Task: estimate the HSE result for CuP2 (space group P21/c, no. 14).
Answer: calculated smallest valence-to-conduction band separation at the same k-point 1.56 eV and calculated electronic band gap Eg with SOC included 1.53 eV
Measurements on it find a band gap of 1.51 eV (optical absorption edge at room temperature).